DFT results

Crystal, Space group, System, Method, Remark, Result, lab value
YNiSb, "F-43m, cubic", -, DFT-LDA, -, volume per atom 19.9 A^3/atom, volume = 20.96 Å³/atom (diffraction)
CuGaCl4, I-4, +1% biaxial strain in the (001) plane, r2SCAN meta-GGA, without LO-TO splitting, highest phonon wavenumber at q = 0 (without LO–TO splitting) 358 cm-1, -
BaSn2F6, Immm, -, DFT (PBEsol), -, volume per atom 17.2 A^3/atom, -
antiperovskite Ba3SnO, "Pm-3m, cubic", -, r²SCAN+rVV10, -, volume per atom 32.1 A^3/atom, volume = 32.34 Å³/atom (diffraction)
lanthanum hafnate, "C2/m, monoclinic", at the lattice parameters of La2Ti2O7, HSE06 hybrid DFT, -, calculated E_gap 5.33 eV, "La2Hf2O7 (pyrochlore, Fd-3m): optical gap = 5.55 eV (film, indirect, annealed at 950 C, transmittance Tauc plot)"
Ru2PtAl3, "P2/m, monoclinic", -, HSE06 hybrid DFT, -, calculated E_gap 0.00 eV, -
YSc2InN4, "P4/mmm, tetragonal", under biaxial strain of +1% in the (001) plane, HSE06 hybrid DFT, -, calculated E_gap 1.11 eV, -
Ta4Mo3Pt, "Pmmm, orthorhombic", -, DFT-LDA, doubtful: it includes the strain energy of another functional's geometry, ΔH_f -0.27 eV atom⁻¹, -
indium(III) telluride, "P2_1/m, monoclinic", -, r2SCAN meta-GGA, -, ρ 5.673 g cm⁻³; nearest-neighbor distance averaged over all atoms 2.808 Å; lattice parameter along the a axis 7.888 Å; b-axis length 4.263 Å; lattice constant c 10.70 Å; angle between the a and c axes of the conventional cell 94.84 °, In2Te3 (F-43m): density = 5.78 g/cm³ (300 K)
moganite (silica), "C2/c, monoclinic", -, r2SCAN meta-GGA, -, ε_∞ (isotropic average) 2.375; polarization-averaged long-wavelength refractive index 1.541, "SiO2 (amorphous): electronic permittivity = 2.25; SiO2 (quartz): refractive index = 1.544 (at 589 nm, single tabulated index)"
SrHOI, "P6_3mc, hexagonal", -, DFT (PBEsol), -, volume per atom 21.9 A^3/atom, -
Ta3Ga, "Pm-3n, cubic", -, MACE-MPA-0 (machine-learned potential), -, B_0 109 GPa, -